Computed values

We ran PET-MAD-S 1.6 (machine-learned potential) on monoclinic AuGaAl2Sb4 in Cm, No. 8 and found that its B0 is 54 GPa.
We ran SevenNet-0 (machine-learned potential) on cubic RuRhAgAl in F-43m, No. 216 and found that its lowest optical phonon frequency at Γ (imaginary shown as negative) is 83.37 1/cm.
We ran LDA on orthorhombic ZrNbSiGe in Pmm2, No. 25 (at 12 gigapascals) and found that its DOS near EF (about ±0.2 eV) is 0.453 states/eV per atom.
We ran HSE06@PBE on orthorhombic Zn2HgTe3 in Imm2, No. 44 and found that its calculated smallest direct gap is 1.035 eV.
We ran PBEsol on rutile-type silica (uniaxially strained by -2.4% along [110]) and found that its ε(0) is 10.2. Experimentally, unstrained SiO2 (phase not stated) has a static permittivity of 3.9.
When cubic Li2RhAl in F-43m, No. 216 (uniaxially strained by +2.4% along [110]) is calculated with vdW-DF, the DOS near EF (about ±0.2 eV) is 0.351 states/eV per atom, the avg. Fermi velocity vF is 7.355 10⁵ m/s, the strain energy per atom is 2.740 meV per atom and the uniaxial stress (tension positive) is 2.322 GPa.
When cubic IrSn2 in Fm-3m, No. 225 (at 4 gigapascals) is calculated with PBEsol (remark: without LO-TO splitting), the maximum zone-center phonon frequency (no LO-TO splitting) is 162 1/cm.
We ran r²SCAN+D3(BJ) on rock-salt AgBr in Fm-3m (remark: without LO-TO splitting) and found that its maximum zone-center phonon frequency (no LO-TO splitting) is 92 1/cm. In the lab, it shows a highest zone-centre phonon of 85 cm⁻¹ (25 K, far-infrared reflection).
When M'-type yttrium tantalate (at 10 gigapascals) is calculated with PBE, the a-axis length is 5.075 Å, the lattice constant b is 5.345 Å, the c lattice constant is 5.257 Å, the density ρ is 7.823 g/cc, the mean nearest-neighbor separation is 1.972 Å and the shortest Ta–neighbor distance in the first coordination shell is 1.873 Å. Experimentally, YTaO4 (M' monoclinic, P2/c) has a density of 7.55 g/cm³ (lightly doped phosphor). Experimentally, YTaO4 (P2/c) has a = 5.11, c = 5.292 Å (XRD, on the paper's own axes).
We ran r²SCAN+rVV10 on hexagonal WSi2 in P6222 (-1% biaxial strain in the (11-20) plane) and found that its strain energy per atom is 4.860 meV per atom and its ⟨σ∥⟩ (tension positive) is -5.953 GPa.
When dhcp aluminum is calculated with r2SCAN, the ΘD (elastic) is 493.2 K. Experiment gives Al (Fm-3m) a Debye temperature of 398 K (calorimetric, fitted to heat capacity curve).
When Sb2AsPO10 in C2 (-1.5% uniaxial strain along [001]) is calculated with PBE, the a-axis length is 6.843 Å, the lattice constant b is 8.496 Å, the c lattice constant is 7.081 Å, the density ρ is 4.539 g/cc, the mean nearest-neighbor separation is 1.719 Å and the shortest As–neighbor distance in the first coordination shell is 1.707 Å.
We ran TPSS on CaO (calcium oxide) (remark: without LO-TO splitting) and found that its maximum zone-center phonon frequency (no LO-TO splitting) is 277 1/cm. Experimentally, it has a highest zone-centre phonon of 295 cm⁻¹ (infrared dielectric response).
When B2 cobalt aluminide in Pm-3m, No. 221 is calculated with r2SCAN, the DOS near EF (about ±0.2 eV) is 0.344 states/eV per atom.
We ran PBEsol on hexagonal NbMo3N4 in P-6m2, No. 187 (P-6m2 ordering, 6% unlike pairs) and found that its DOS near EF (about ±0.4 eV) is 0.439 states/eV per atom.
When monoclinic InGa2Sb3 in Cm, No. 8 (Cm ordering, 44% unlike pairs) is calculated with LAK (remark: doubtful: it includes the strain energy of another functional's geometry), the E_f is -0.26 eV/atom.